{"formula": "Ge2Si", "sg": "Imm2", "case": "-1.5% uniaxial strain along [001]", "xc": "GFN1-xTB (tight binding)", "energy relative to the unstrained cell [meV/atom]": 1.215, "uniaxial stress, positive in tension [GPa]": -1.089}
{"formula": "B2 VRu", "sg": "Pm-3m", "case": "+1% biaxial strain in the (110) plane", "xc": "PET-OMat-S (machine-learned potential)", "volume [Å³/atom]": 13.7, "measured": "unstrained VRu (Pm-3m): volume = 13.37 Å³/atom (diffraction)"}
{"formula": "AlIr3Ti2", "sg": "P4/mmm", "xc": "PET-OMat-S (machine-learned potential)", "formation energy [eV/atom]": -0.92}
{"formula": "beta-trisilicon tetranitride", "case": "under uniaxial strain of -1.5% in the [11-20] direction", "xc": "MACE-MPA-0 (machine-learned potential)", "energy relative to the unstrained cell [meV/atom]": 2.461, "uniaxial stress, positive in tension [GPa]": -4.926}